First-principles data

NbW2CN2 in Cm by PBEsol → lattice parameter a 7.569 Å, unit-cell parameter b 2.898 Å, unit-cell parameter c 5.780 Å, β angle of the conventional unit cell 102.2 degrees
WMo3Se4Te4 in P3m1, bromine on the tellurium site (site 1 of 4), 1/16 substitution by rev-vdW-DF2 → lattice parameter a 3.409 Å, unit-cell parameter c 27.09 Å, average of the 3 shortest interatomic distances from the doping site 2.617 Å, relative variation of the volume per atom -0.590 %
V3CN2 in P-3m1, B substituting for C, 1 in 4 by PBE → lattice parameter a 2.918 Å, unit-cell parameter c 7.236 Å, average of the 6 shortest interatomic distances from the doping site 2.096 Å, relative variation of the volume per atom 0.594 %
CaPbS2 in R-3m, arsenic on the sulfur site, 1/14 substitution by PBEsol → lattice parameter a 4.078 Å, unit-cell parameter c 20.27 Å, average of the 6 shortest interatomic distances from the doping site 2.907 Å, relative variation of the volume per atom 0.386 %
HZO in P21 by PBE → lattice parameter a 5.163 Å, unit-cell parameter b 5.217 Å, unit-cell parameter c 5.353 Å, mass density 7.796 g/cm^3, mean nearest-neighbour distance 2.086 Å, β angle of the conventional unit cell 99.60 degrees
LiH2N in C2 by r²SCAN → lattice parameter a 6.947 Å, unit-cell parameter b 10.22 Å, unit-cell parameter c 4.912 Å
rock-salt titanium nitride in Fm-3m by PBE → lattice parameter a 4.251 Å, mass density 5.349 g/cm^3, mean nearest-neighbour distance 2.126 Å, shortest interatomic distance 2.126 Å [experiment: a = 4.241 Å (powder), density 5.4 g/cm³ (cubic, 293 K)]
SnSi3 in R3m by PBE → lattice parameter a 4.073 Å, unit-cell parameter c 20.05 Å, mass density 3.511 g/cm^3, mean nearest-neighbour distance 2.432 Å, d_min (non-H atoms only) 2.360 Å
In3P2As in P3m1, ruthenium on the indium site (next to 1 As and 3 P), 1/12 substitution by PBE → lattice parameter a 4.240 Å, unit-cell parameter c 10.30 Å, average of the 4 shortest interatomic distances from the doping site 2.314 Å, relative variation of the volume per atom -2.882 %
BaSnF4 in P4/nmm by PBE+D3(BJ) → lattice parameter a 4.404 Å, unit-cell parameter c 10.88 Å, mass density 5.223 g/cm^3, mean nearest-neighbour distance 2.347 Å, average interlayer distance d 10.88 Å [experiment: a = 4.356, c = 11.289 Å (tetragonal), density 5.15 g/cm³ (tetragonal, X-ray density)]
spinel-type Fe2AlO4, titanium on the aluminum site, 1/4 substitution by PBEsol → lattice parameter a 8.293 Å, average of the 4 shortest interatomic distances from the doping site 1.839 Å, relative variation of the volume per atom 1.239 %
Hf2ZrSe6 in P-3m1, tantalum on the zirconium site, 1/4 substitution by PBE+D3(BJ) → lattice parameter a 3.695 Å, unit-cell parameter c 18.22 Å, average of the 6 shortest interatomic distances from the doping site 2.615 Å, relative variation of the volume per atom -1.451 %
YSc4N5 in C2/m, S substituting for N (next to 6 Sc), 1 in 15 by PBE → lattice parameter a 10.89 Å, unit-cell parameter b 3.280 Å, unit-cell parameter c 8.047 Å, average of the 6 shortest interatomic distances from the doping site 2.466 Å, relative variation of the volume per atom 3.027 %
Ti2SiGe in C2/m by PBEsol → lattice parameter a 8.385 Å, unit-cell parameter b 3.626 Å, unit-cell parameter c 4.380 Å, β angle of the conventional unit cell 116.5 degrees
monoclinic hafnia, fluorine on the oxygen site (3-fold site), 1/16 substitution by PBE → lattice parameter a 5.190 Å, unit-cell parameter b 5.206 Å, unit-cell parameter c 5.364 Å, average of the 3 shortest interatomic distances from the doping site 2.211 Å, relative variation of the volume per atom 0.499 %
Ta2Nb2C3 in R3m, molybdenum on the niobium site (3-fold site), 1/8 substitution by PBEsol → lattice parameter a 3.103 Å, unit-cell parameter c 30.44 Å, average of the 3 shortest interatomic distances from the doping site 2.084 Å, relative variation of the volume per atom -0.695 %
1T-tantalum disulfide by r2SCAN+D3(BJ) → lattice parameter a 3.362 Å, unit-cell parameter c 5.926 Å, mass density 7.015 g/cm^3, mean nearest-neighbour distance 2.464 Å, average interlayer distance d 5.926 Å [experiment: a = 3.346, c = 5.86 Å (α, CdI2 type (C6), X-ray diffraction), density 7.16 g/cm³ (1s, x-ray)]
Ti2Ta2NbVC6 in Amm2 by r²SCAN → lattice parameter a 4.388 Å, unit-cell parameter b 4.389 Å, unit-cell parameter c 13.15 Å
Ba2ScTaO6 in Amm2, phosphorus on the oxygen site (next to 2 Ta), 8.33% P substitution by PBE → lattice parameter a 8.361 Å, unit-cell parameter b 6.069 Å, unit-cell parameter c 6.069 Å, average of the 2 shortest interatomic distances from the doping site 2.442 Å, relative variation of the volume per atom 6.928 %
SnS2 in Fd-3m by PBE → lattice parameter a 10.55 Å
Hf3ZrO8 in I-42m, silicon on the hafnium site (site 2 of 2), 1/12 substitution by PBE → lattice parameter a 5.072 Å, unit-cell parameter c 10.43 Å, average of the 4 shortest interatomic distances from the doping site 1.698 Å, relative variation of the volume per atom -1.072 %
W3MoS8 in P-6m2, P substituting for S (site 1 of 4), 1 in 24 by rVV10 → lattice parameter a 3.222 Å, unit-cell parameter c 24.77 Å, average of the 3 shortest interatomic distances from the doping site 2.442 Å, relative variation of the volume per atom -0.179 %
ScBSe3 in I-4m2 by PBEsol → lattice parameter a 3.579 Å, unit-cell parameter c 15.51 Å, mass density 4.895 g/cm^3, mean nearest-neighbour distance 2.296 Å, shortest interatomic distance 2.140 Å
MgB2TiO6 in R-3 by PBEsol → lattice parameter a 4.657 Å, unit-cell parameter c 14.52 Å